Calculated properties

| Formula | Space group | Case | measured | Functional | Remark | Result |
|---|---|---|---|---|---|---|
| GaInY₂O₆ | P6̄m2 | - | - | SevenNet-0 (machine-learned potential) | without LO-TO splitting | highest phonon wavenumber at q = 0 (without LO–TO splitting) 666 cm^-1 |
| Al₂Ta₃Ti₃C₄ | P3m1 | - | - | SevenNet-l3i5 (machine-learned potential) | - | elastic tensor component C44 79.47 GPa; Poisson's ratio (Voigt–Reuss–Hill average) 0.296; aggregate compressional wave velocity V_P 6.009 km/s; isotropic aggregate V_S 3.235 km/s; θ_D from elastic constants 455.6 K |
| NiPtK₄H₄ | P4/mmm | - | - | GGA-PBE | - | volume 20.7 Å^3/atom |
| MgNiZn | Imma | -2.25% uniaxial strain along [100], other dimensions held | - | GGA-PBE | - | near-Fermi-level density of states (DOS, window half-width ≈ 0.2 eV) 0.422 states/eV per atom |
| Co₈MoTi₃ | R3m | - | - | SevenNet-l3i5 (machine-learned potential) | - | bulk elastic modulus 211 GPa |
| WSSe | - | freestanding sheet, +1.5% biaxial strain in its plane | - | GGA-PBEsol | - | lowest ω_opt(Γ) (< 0 if imaginary) 200.3 cm^-1 |
| cubic perovskite MoBaO₃ | - | +1% biaxial strain in the (110) plane | - | MACE-MPA-0 (machine-learned potential) | - | strain energy 1.874 meV atom⁻¹; half-trace of the in-plane stress tensor (compression negative) 2.098 GPa |
| GaIn₅Sb₆ | C2/m | +2.4% shear strain between [010] and [001] | - | GGA-PBE | doubtful | near-Fermi-level density of states (DOS, window half-width ≈ 0.4 eV) 0.552 states/eV per atom |
| SnGeSi₂O₈ | Pmmm | - | - | MACE-MPA-0 (machine-learned potential) | - | enthalpy of formation -2.15 eV/atom |
| SiSn | Imm2 | - | - | mBJ | - | calculated minimum direct energy gap 0.217 eV |
| NiCl₂ | - | freestanding sheet | - | revPBE | - | VBM depth below vacuum 6.55 eV |
| MoSSe | - | freestanding sheet | - | GGA-PBE | doubtful | VBM depth below vacuum 6.03 eV |
| antifluorite Na₂S | Fm3̄m | - | C44 = 21.3 GPa (antifluorite) | GGA-PBEsol | - | Voigt–Reuss–Hill shear modulus 18.30 GPa; Hill-averaged Young's modulus 45.46 GPa; elastic tensor component C44 17.58 GPa; isotropic aggregate V_S 3.118 km/s; θ_D from elastic constants 362.3 K |
| Zn₂SnMgO₄ | P4̄2m | +1.6% uniaxial strain along [001] | - | PBE+D3 | doubtful | electron effective mass m* 0.50 m_e |
| SbInSe₂Te | - | freestanding sheet, +0.5% biaxial strain in its plane | - | GGA-PBEsol | doubtful | electron affinity (EA) 5.03 eV |
| NiCoHfSi₂ | C2 | - | - | SevenNet-0 (machine-learned potential) | - | bulk elastic modulus 175 GPa |
| BiNbLi₂O₆ | R3 | -1% biaxial strain in the (0001) plane | - | r²SCAN | - | calculated energy gap 1.92 eV |
| In2Ga3AlSb6 | P3m1 | - | - | PBE+D3(BJ) | - | bulk elastic modulus 47 GPa |
| BiTlS₂ | R3̄m | +1.5% biaxial strain in the (0001) plane, other dimensions held | - | GGA-PBE | - | mean distance to the closest neighbouring atom 2.981 Å; minimum first-shell distance around Tl 3.264 Å; d_max from Tl to its first coordination shell 3.264 Å |
| ZrHfSr₂O₆ | Pmm2 | - | - | PBE0@PBE | - | calculated minimum direct energy gap 6.450 eV |
| Al2SiO5 | Cmcm | - | Al2SiO5 (Pnma): band gap = 9.1 eV (single crystal, XPS valence edge plus core-level electron energy loss onset) | HSE06@PBE | - | calculated minimum direct energy gap 7.540 eV |
| Zn4InGaO7 | P63/mmc | -1.2% biaxial strain in the (0001) plane | - | PET-OMat-S (machine-learned potential) | - | strain energy 2.754 meV atom⁻¹; half-trace of the in-plane stress tensor (compression negative) -3.046 GPa |
| Au₆Cs₄S₅ | P31m | - | - | GLLB-SC | - | calculated energy gap 4.59 eV |
| rock-salt LaN | Fm-3m | - | Debye temperature = 300 K (B1, calorimetric, computed per mole of metal atoms only, low-temperature specific heat) | MACE-MPA-0 (machine-learned potential) | - | aggregate compressional wave velocity V_P 5.499 km/s; isotropic aggregate V_S 3.007 km/s; θ_D from elastic constants 376.7 K |
| InAg₂ | Cm | +2.4% biaxial strain in the (001) plane | - | LDA | doubtful | volume 17.9 Å^3/atom |
| rock-salt NbC | Fm-3m | - | formation enthalpy = -141 kJ/mol, or -0.7307 eV/atom | GGA-PBE | - | enthalpy of formation -0.59 eV/atom |
| Si | C2/m | +1.2% uniaxial strain along [100] | unstrained Si (Fd-3m): volume = 20.02 Å³/atom (diffraction) | GFN1-xTB (tight binding) | - | volume 23.0 Å^3/atom |
| Fe5Co2 | Fmmm | -1.2% biaxial strain in the (001) plane | - | GGA-PBE | - | length of lattice vector a 2.803 Å; lattice constant b 3.981 Å; cell length c 28.39 Å; D_calc 8.325 g/cm^3; mean distance to the closest neighbouring atom 2.434 Å; minimum first-shell distance around Fe 2.434 Å |
| Hf2VWMn4 | R-3m | - | - | revPBE | - | magnetic moment 0.07 Bohr magnetons per atom |
| HfS₂ | Fm3̄m | - | - | GGA-PBEsol | - | volume 19.5 Å^3/atom |
| SnO₂ | P4₂/nmc | - | - | PW91 | - | lowest ω_opt(Γ) (< 0 if imaginary) -50.53 cm^-1 |
| Nb₂Zr | Fd3̄m | - | - | GGA-PBEsol | - | bulk elastic modulus 150 GPa |